Computed values

| formula | space group | experiment | method | remark | result |
|---|---|---|---|---|---|
| WFe3Co8Ga4 | P4/mmm | - | DFT-r2SCAN | - | energy of formation -0.16 eV per atom |
| ScZn2Ge3 | P6/mmm | - | DFT-r2SCAN | - | net moment 0.00 μB per atom |
| cubic RhPbO3 | Fd-3m | - | DFT-r2SCAN | - | net moment 0.00 μB per atom |
| Sr3TaO5 | P63/m | - | DFT-r2SCAN | - | volume 16.3 Å³ per atom |
| monoclinic CoB2O4 | Cc | - | r2SCAN+U | - | largest atomic moment 2.54 μB; magnetisation 0.00 T; lead of parallel spins over the best other order -6 meV per magnetic atom |
| Ca2ZrS4 | Cmmm | - | AFQMC on cohesion (with the RPA's size correction) | - | cohesive energy by AFQMC 5.28 eV per atom; share of the cohesive energy that comes from correlation 30 % |
| trigonal SnCu6 | P-3 | - | DFT-r2SCAN | - | net moment 0.00 μB per atom |
| rhombohedral SnHfSe3 | R3m | - | DFT-HSE06 | - | calculated least direct gap 1.16 eV; calculated band gap with spin-orbit coupling 0.10 eV |
| cubic BaF2 | - | volume 19.86 Å³/atom (diffraction) | DFT-r2SCAN | - | volume 19.8 Å³ per atom |
| monoclinic Ti4Cr2La9N18 | C2/m | - | DFT-r2SCAN | the magnetic order is undecided | largest atomic moment 0.26 μB; magnetisation 0.02 T; size of the spin polarisation at Fermi level 76 % |
| rhombohedral IrNi3O6 | R3 | - | DFT-HSE06 | - | calculated least direct gap 0.66 eV |
| BaZnO2 | Pna21 | BaZnO2 (P3121): volume 16.84 Å³/atom (diffraction) | the learned potential PET-MAD, at its own relaxed structure and not DFT's | - | volume in a learned potential, at its own relaxed structure 17.01 Å³ per atom; formation energy in a learned potential, at its own relaxed structures -2.213 eV per atom; energy above rivals in a learned potential, at its own relaxed structures 81 meV per atom |
| BiScO2 | R-3m | - | r2SCAN+rVV10 | - | volume 14.9 Å³ per atom |
| Ca3Zn2S5 | Pnma | - | DFT-r2SCAN | - | volume 21.8 Å³ per atom |
| (111)-oriented orthorhombic BiTlKF6 surface | Cmmm | - | DFT-r2SCAN | - | surface energy 0.26 J/m² |
| Ba2HgSn | Fm-3m | - | r2SCAN+rVV10 | - | volume 36.7 Å³ per atom |